{"compound": "C9H5N", "space_group": "P-1", "system": "-0.75% biaxial strain in the (001) plane", "method": "HSE06+D3(BJ)", "calculated band-gap energy [eV]": 3.8}
{"compound": "S2 Ta1", "space_group": "#205", "method": "r²SCAN+D3(BJ)", "cell volume per atom [Å³/atom]": 18, "experiment": "S2 Ta1 (Fmm2): volume 35.06 Å³/atom (diffraction)"}
{"compound": "Fe4 Hf3 In1", "space_group": "#166", "method": "PBEsol", "density of states within about 0.2 eV of the Fermi energy [states/eV per atom]": 1.057}
{"compound": "S1 Se2 Te1 Zn4", "space_group": "#25", "method": "PBEsol", "formation energy from the elements [eV/atom]": -0.6}
{"compound": "C1 S2", "space_group": "#166", "method": "r²SCAN+D3(BJ)", "elastic modulus C44 [GPa]": 1.15}
{"compound": "Cd3 Se1 Te5 Zn3", "space_group": "#10", "system": "pressure: 4.5 GPa", "method": "r2SCAN", "a-axis lattice constant [Å]": 7.034, "length of lattice vector b [Å]": 4.033, "lattice parameter c [Å]": 9.945, "calculated density [g cm⁻³]": 7.360, "mean NN distance [Å]": 2.775, "shortest bond length from Zn to its first coordination sphere [Å]": 2.718}
{"compound": "Hg1 Mg1 Se3 Zn1", "space_group": "#44", "method": "PBEsol", "me* [m_e]": 0.07}
{"compound": "C4 Ge2 Pb3 Sn3", "space_group": "#25", "method": "HSE06", "density of states within about 0.4 eV of the Fermi energy [states/eV per atom]": 0.099}
{"compound": "Co3 Ni4 Pd1", "space_group": "#25", "method": "PBEsol+DMFT", "calculated band-gap energy [eV]": 0.0}
{"compound": "NaLiCa2Br6", "space_group": "R3", "method": "PBEsol", "formation energy from the elements [eV/atom]": -2.0}
{"compound": "MgBi2O6", "space_group": "P42/mnm", "system": "+1% biaxial strain in the (001) plane", "method": "PBEsol", "cell volume per atom [Å³/atom]": 13}
{"compound": "As1 In1 O4", "space_group": "#20", "method": "MS2", "remark": "doubtful: it relaxed to a cell whose proportions differ from the given one's by over 8%", "formation energy from the elements [eV/atom]": -1.4, "experiment": "As1 In1 O4 (phase not stated): formation enthalpy -1.69 eV/atom (298 K)"}
{"compound": "In4GaB2P7", "space_group": "Imm2", "method": "PET-MAD-S 1.6+D3(BJ) (machine-learned potential)", "cell volume per atom [Å³/atom]": 20}
{"compound": "RbLiO6", "space_group": "C2/m", "method": "RPA@r²SCAN", "formation energy from the elements [eV/atom]": -0.5}
{"compound": "Nb3VAu2", "space_group": "P-1", "method": "HSE06", "remark": "doubtful: it includes the strain energy of another functional's geometry", "formation energy from the elements [eV/atom]": -0.1}
{"compound": "demicheleite-(Br) (BiSBr)", "space_group": "Pnma", "method": "LDA", "hole effective mass (harmonic mean over directions) [m_e]": 0.673}
{"compound": "Ce2 In2 La1", "space_group": "#44", "system": "uniaxial [100] strain of -1.6%", "method": "r2SCAN", "density of states within about 0.2 eV of the Fermi energy [states/eV per atom]": 1.085, "spin polarization near EF [%]": 44.44, "maximum local spin moment [Bohr magnetons]": 0.919}
{"compound": "Cd1 Cl6 Cr1 Tl1", "space_group": "#149", "method": "rSCAN", "maximum local spin moment [Bohr magnetons]": 2.753}
{"compound": "Ni2CuIn4", "space_group": "R-3m", "system": "on the lattice of Ni2AuIn4", "method": "r2SCAN", "mean NN distance [Å]": 2.604, "Cu-site bond length averaged over the 8 nearest neighbours [Å]": 2.730}
{"compound": "Ta1 V8", "space_group": "#139", "system": "+1.5% equibiaxial strain in (001)", "method": "MACE-MPA-0 (machine-learned potential)", "cell volume per atom [Å³/atom]": 14}
{"compound": "Pd8 Pt1", "space_group": "#139", "method": "SOGGA11", "cell volume per atom [Å³/atom]": 15}
{"compound": "Cu2 Ta1 V3", "space_group": "#2", "method": "r2SCAN", "calculated density [g cm⁻³]": 9.397, "mean NN distance [Å]": 2.534, "a-axis lattice constant [Å]": 5.129, "length of lattice vector b [Å]": 5.160, "lattice parameter c [Å]": 6.588}
{"compound": "Sc4Pd4SnPb", "space_group": "P4/mbm", "method": "SOGGA11", "remark": "doubtful: it includes the strain energy of another functional's geometry", "formation energy from the elements [eV/atom]": -0.9}
{"compound": "Ga6AlN2As5", "space_group": "Cm", "system": "-3.6% uniaxial strain along [010], other dimensions held", "method": "HSE06", "calculated band-gap energy [eV]": 0.8}